Computed values

r2SCAN gives Ir3Co (Pm-3m) (on the lattice of Ir3Rh) a mean distance to the nearest neighbour of 2.710 Å and a mean distance from the Co site to its 12 nearest neighbours of 2.710 Å.

r2SCAN0 predicts that Sc$_{5}$YN$_{6}$ (P2/m) has a computed smallest direct gap of 1.876 eV.

r2SCAN predicts that infinite-layer SrCuO2 (P4/mmm) (-0.8% biaxial strain in the (001) plane) (remark: without LO-TO splitting) has a highest zone-center phonon frequency of 545 cm-1. In the lab, unstrained SrCuO2 (Cmcm) shows a highest zone-centre phonon of 580 cm⁻¹ (single crystal, polarized far-infrared reflectivity fit).

r2SCAN gives Zr$_{4}$PdHg (P4/mmm) a density of states within about 0.2 eV of the Fermi level of 0.737 states/eV per atom.

vdW-DF2 gives Ta2Nb4Mo3W3 (I4/mmm) (remark: doubtful: it includes the strain energy of another functional's geometry) an energy of mixing from TaNb2Mo3 and TaNb2W3 in the P4/mmm structure of 1.414 meV/atom.

AM05 gives K2HfCl4Br2 (I4/m) (remark: doubtful: it includes the strain energy of another functional's geometry) a formation energy of -1.8 eV/atom.

PBEsol0 predicts that KIrTe$_{2}$ (P-3m1) has a lowest optical phonon at the zone centre (negative if imaginary) of 93.27 cm⁻¹.

r2SCAN predicts that AlB2-type VB$_{2}$ (P6/mmm) has a lattice constant a of 2.985 Å, a lattice constant c of 3.013 Å, a density of 5.181 g/cm³, a mean distance to the nearest neighbour of 1.912 Å and a mean distance from V to its 12 nearest neighbours of 2.289 Å. Experimentally, VB2 (P6/mmm) has a = 2.998 Å and a density of 5070 kg/m³.